First-principles data

compound	space group	case	functional	remark	volume [Å³/atom]	observed
antiperovskite Ba<sub>3</sub>SnO	Pm-3m, no. 221	-1.5% uniaxial deformation along [001]	DFT (r2SCAN)	-	32.4	unstrained Ba3SnO (Pm-3m): volume = 32.34 Å³/atom (diffraction)
Ge<sub>4</sub>RuCo<sub>4</sub>Ni	P4/mmm, no. 123	-	DFT-PBEsol	-	11.8	-
CN	Pnnm	at 4 GPa	DFT (r2SCAN)	-	6.1	-
PtCo<sub>4</sub>Ni<sub>3</sub>	Pmm2, no. 25	-	EAM (force field)	-	11.4	-
TiPt2Al5	P2/m	-	rMS-RPBEl	-	15.2	-
ZrGe<sub>3</sub>	Cmcm, no. 63	-	DFT-PBEsol	-	17.9	-
Sr<sub>4</sub>Zn	I4/mmm, no. 139	(100)-plane biaxial strain: +1.2%	DFT (r2SCAN)	-	45.6	-
La<sub>2</sub>Ga<sub>2</sub>In<sub>2</sub>O	I4/mmm, no. 139	-	SevenNet-l3i5 (machine-learned potential)	-	24.5	-
Sr<sub>5</sub>Cd	P4/mmm, no. 123	-	DFT (LDA)	-	39.9	-
Ta2Mo4C3	C2/m	-	DFT (r2SCAN)	-	12.9	-
ordered Hf<sub>0.5</sub>Ti<sub>0.5</sub>O<sub>2</sub>	Pmmn, no. 59	-	DFT (r2SCAN)	-	10.4	-
La<sub>2</sub>Co<sub>4</sub>InGa<sub>3</sub>	P-4m2, no. 115	+1% uniaxial deformation along [001]	DFT-PBEsol	-	17.3	-
Ti<sub>4</sub>GaSn	P-6m2, no. 187	-	MS-PBEl	-	17.1	-
CdGa<sub>4</sub>Sb<sub>4</sub>Se	Cm, no. 8	-	SevenNet-0 (machine-learned potential)	-	30.0	-
Au<sub>5</sub>Ni<sub>4</sub>	C2/m, no. 12	-	DFT (r2SCAN)	doubtful	14.5	-
C<sub>6</sub>Br<sub>2</sub>N<sub>4</sub>S<sub>2</sub>	P2<sub>1</sub>/c, no. 14	at 6 GPa	r²SCAN+D3(BJ)	-	13.1	-
Li2SnGeO4	Cm	-	SevenNet-0 (machine-learned potential)	-	12.7	-
Mg<sub>3</sub>P<sub>2</sub>O<sub>8</sub>	Cmce, no. 64	-	DFT-PBEsol	-	9.9	Mg3P2O8 (P21/c): volume = 12.24 Å³/atom (296 K, diffraction)
C11H8BrN3O	P-1	at 4 GPa	HSE06+D3	-	9.0	C11H8BrN3O (P-1) at ambient pressure: volume = 10.68 Å³/atom (120 K, diffraction)
ScCsTe<sub>2</sub>O<sub>8</sub>	P-3m1, no. 164	-	GAM	-	21.3	-
MoRh<sub>3</sub>Al<sub>2</sub>	P4/mmm, no. 123	+1.5% uniaxial deformation along [001]	MACE-MPA-0 (machine-learned potential)	-	14.0	-
CsKLaBiTe4	P2/m	-	AM05	-	40.3	-
HfOI<sub>2</sub>	R3m, no. 160	at 0.5 GPa	vdW-DF-cx	-	23.3	-
ordered Mg<sub>0.5</sub>Zn<sub>0.5</sub>Pd	Fm-3m, no. 225	-	MACE-MPA-0 (machine-learned potential)	-	15.2	-
Mg<sub>2</sub>Cd<sub>5</sub>STe<sub>6</sub>	Cm, no. 8	-	DFT (r2SCAN)	-	33.1	-
ordered PbI<sub>1.5</sub>Br<sub>0.5</sub>	P-3m1, no. 164	-	DFT (r2SCAN)	-	36.7	-
C<sub>12</sub>H<sub>4</sub>I<sub>4</sub>Se<sub>2</sub>S<sub>4</sub>	P-1, no. 2	-	HSE06+D3(BJ)	-	17.0	-
Ca<sub>3</sub>CrN<sub>3</sub>	Cmcm, no. 63	-	DFT-PBEsol	-	15.0	volume = 15.72 Å³/atom (diffraction)
Ga2AlNAs2	P3m1	-	DFT-PBEsol	-	18.7	-
PtNiGe<sub>2</sub>	Pm, no. 6	(100)-plane biaxial strain: -1.2%	DFT-PBEsol	-	14.6	-
IrHgTe<sub>4</sub>	P2/m, no. 10	-	SevenNet-0 (machine-learned potential)	-	29.6	-
ordered Zr<sub>0.25</sub>Ti<sub>0.75</sub>O<sub>2</sub>	Pm, no. 6	-2.4% uniaxial deformation along [010]	SG4	-	11.9	-